- monoclinic TaNbRu₂ (space group P2/m): GGA-PBEsol formation energy -0.30 eV per atom
- tetragonal AlScGaN₃ (space group I4mm), (110)-oriented surface, 6.5-Å-thick slab: PET-OMat-S (machine-learned potential) surface energy per unit area 0.87 J/m2
- orthorhombic In₂TeS (space group Pmn2₁), (100)-oriented surface, 6.3-Å-thick slab: rev-vdW-DF2 (remark: doubtful: it includes the strain energy of another functional's geometry) surface energy per unit area 0.56 J/m2
- trigonal Na₃Li₃Sb₂ (space group P3m1): MACE-MPA-0 (machine-learned potential) formation energy -0.47 eV per atom
- Ga₆Te₅S, 2D form: GGA-PBE (remark: doubtful) ionization potential 5.49 eV
- tetragonal Sc₃GaN₄ (space group I4/mmm), (100)-oriented surface, 11.2-Å-thick slab: PET-OMat-S (machine-learned potential) surface energy per unit area 0.99 J/m2
- tetragonal SnSi₂CGe₂ (space group I4̄m2), (100)-oriented surface, 7.3-Å-thick slab: WC work function φ 4.73 eV
- C15 Laves phase BaPd₂, neutral vacancy on the barium sublattice (VBa), Ba-rich case, periodic cell with 24 atoms: GGA-PBEsol E_f 2.04 eV
- cubic Zn₃CdO₄ (space group Pm3̄m): r²SCAN incompressibility 178 GPa
- FeCoNi2 (space group Cm): WC computed band gap Eg 0.00 eV
- LiAlPI (space group R3m): GGA-PBE computed band gap Eg 0.00 eV
- wurtzite CdS (space group P63mc), (10-10) surface, 10.9 Å film: HSE06@PBE computed minimum direct band gap 2.290 eV; vs expt.: bulk CdS (P63mc): band gap = 2.42 eV